At the GGA-PBE level, rock-salt SrO (Fm-3m) shows a volume of 17.5 A^3/atom. Measurements on it find a volume of 14.99 Å³/atom (diffraction).

At the vdW-DF-cx level, manganese tetraboride (P2_1/c, no. 14) shows a magnetization M of 0.00 Bohr magnetons per atom.

At the optB88-vdW level, 1T-TiSe2 (P-3m1) shows a C33 of 39.1 GPa, a C44 of 13.6 GPa and a C66 of 42.1 GPa. Experimentally, it has a C33 of 39 GPa (trigonal, single crystal, inelastic neutron scattering), a C44 of 14.3 GPa and a C66 of 39 GPa (trigonal, single crystal, inelastic neutron scattering).

According to vdW-DF-cx, HoIr (Pm-3m, no. 221) (remark: 4f moments left out) has a spin magnetic moment μS on the iridium atom of 0.00 μB.

At the r2SCAN with independent particles and HSE06's gap, where absorption reaches 1 per μm level, Ag2Nb(S2)(P2S6) (Pnma) (on the r2SCAN structure) (remark: by direct transitions alone, 0.14 eV above the indirect gap) shows a calculated optical (excitonic) gap of 2.79 eV.

According to r2SCAN0, α-dibismuth trimolybdenum dodecaoxide has a calculated direct gap Eg^dir of 4.87 eV. When Bi2Mo3O12 (P21/c) is measured, the band gap is 2.88 eV.

At the PBE+D3 level, D022 TaAl3 (I4/mmm) shows an a of 3.815 Å and a c-axis lattice parameter of 8.466 Å. As measured, TaAl3 (I4/mmm) has a = 5.433 Å (D0_22 type, larger face-centred cell).

According to HISS, BaHgS2 (Pmc2_1, no. 26) (on the r2SCAN+rVV10 structure) has a calculated direct gap Eg^dir of 2.40 eV.